monoclinic Zr2TiSnS8 [C2/m] ((100) plane strained biaxially by +0.8%) was studied in PET-MAD-S 1.6 (machine-learned potential), where its volume equals 23.2 Å³/atom.
trigonal Ti2VCN2 [P-3m1] (under uniaxial strain of +1.6% in the [0001] direction) was studied in DFT (PBE) (remark: doubtful), where its volume equals 9.6 Å³/atom.
AsI3 [R-3] (+0.8% uniaxial strain along [1-100]) was studied in rev-vdW-DF2, where its volume equals 36.9 Å³/atom. Experimentally, unstrained AsI3 (R-3) has a volume of 40.19 Å³/atom (diffraction).
K3B2Nb3O12 [P31m] was studied in SevenNet-l3i5 (machine-learned potential), where its volume equals 13.9 Å³/atom. As measured, it has a volume of 13.16 Å³/atom (diffraction).
Within PBE+D4, cubic Zn4Te3O [P-43m] is found to have a volume of 23.6 Å³/atom.
β-SnSe was studied in rev-vdW-DF2, where its volume equals 26.8 Å³/atom. Measurements on SnSe (Fm-3m) find a volume of 27.27 Å³/atom (diffraction).
cubic AgAlCr4S8 [F-43m] was studied in DFT (PBE), where its volume equals 18.5 Å³/atom.
Within revTPSS, hexagonal VPb2 [P6222] is found to have a volume of 22.2 Å³/atom.
Within DFT (PBE), HfW2MoN4 [P-3m1] is found to have a volume of 10.6 Å³/atom.
orthorhombic Sn2PbSi [Pmm2] ((001) plane strained biaxially by +0.75%) was studied in MACE-MPA-0 (machine-learned potential), where its volume equals 32.8 Å³/atom.
monoclinic Cd3STe2 [Cm] ((001) plane strained biaxially by -1.2%) was studied in Stillinger-Weber (force field), where its volume equals 30.2 Å³/atom.
rhombohedral GeTiO3 [R-3] was studied in PET-MAD-S 1.6 (machine-learned potential), where its volume equals 14.1 Å³/atom.
Within PET-OMat-S (machine-learned potential), monoclinic Pd3IrPt2Ge3 [Pm] ((010) plane strained biaxially by -3%) is found to have a volume of 15.4 Å³/atom.
tetragonal CoNiZnSn [P4mm] ((001) plane strained biaxially by -2.4%) was studied in DFT (PBE), where its volume equals 13.6 Å³/atom.
Within AM05, tetragonal PbSnSeTe [P4/mmm] is found to have a volume of 30.3 Å³/atom.
Within PET-OMat-S (machine-learned potential), tetragonal BaZn2Sn2 [P4/nmm] ((001) plane strained biaxially by -1%) is found to have a volume of 26.2 Å³/atom. As measured, unstrained BaZn2Sn2 (P4/nmm) has a volume of 24.92 Å³/atom (diffraction).
Within PET-MAD-S 1.6 (machine-learned potential), trigonal ordered Hf0.5Zr0.5N [P-3m1] (P-3m1-ordered, unlike-pair fraction 25%) is found to have a volume of 11.8 Å³/atom.
Within WC, normal spinel Mg2SnO4 is found to have a volume of 11.4 Å³/atom.
tetragonal Fe3PtNi [P4mm] (under uniaxial strain of +0.8% in the [001] direction) was studied in PET-OMat-S (machine-learned potential), where its volume equals 12.5 Å³/atom.
monoclinic TaW6 [C2/m] was studied in EAM (force field), where its volume equals 16.1 Å³/atom.
Within optB88-vdW, 1T-SnSSe is found to have a volume of 25.4 Å³/atom.
Ba2ZrFeO6 [Fm-3m] was studied in PET-OMat-S (machine-learned potential), where its volume equals 14.1 Å³/atom.
HfPtGe2 [Pmn21] (+2% biaxial strain in the (001) plane) was studied in DFT (PBE), where its volume equals 18.5 Å³/atom.
Al2PSb [R3m] (-1.6% biaxial strain in the (0001) plane) was studied in PET-MAD-S 1.6 (machine-learned potential), where its volume equals 24.2 Å³/atom.
Within GFN1-xTB (tight binding), monoclinic ordered Al0.25Ga0.75N [Pm] is found to have a volume of 12.8 Å³/atom.
Within DFT-LDA, InTe [P-6m2] is found to have a volume of 33.7 Å³/atom. As measured, InTe (Fm-3m) has a volume of 29.22 Å³/atom (diffraction).
hcp Mg [P63/mmc] (+1.5% biaxial strain in the (10-10) plane) was studied in r2SCAN meta-GGA, where its volume equals 22.8 Å³/atom. When unstrained Mg (P63/mmc) is measured, the volume is 23.24 Å³/atom (diffraction).
monoclinic Ru2Ni2Cu [C2/m] ((100) plane strained biaxially by -0.8%) was studied in MACE-MPA-0 (machine-learned potential), where its volume equals 12.4 Å³/atom.
Within PBEsol+D3(BJ), PbGe7 [Pmm2] is found to have a volume of 24.5 Å³/atom.
orthorhombic Zr3AlN [Cmcm] was studied in SevenNet-0 (machine-learned potential), where its volume equals 17.7 Å³/atom.
Within PET-OMAD-S (machine-learned potential), monoclinic Hf5NbC6 [C2/m] ((001) plane strained biaxially by +2.4%) is found to have a volume of 12.4 Å³/atom.
orthorhombic ordered Si0.5Ge0.25Sn0.25 [Pmm2] was studied in DFT (PBEsol), where its volume equals 23.9 Å³/atom.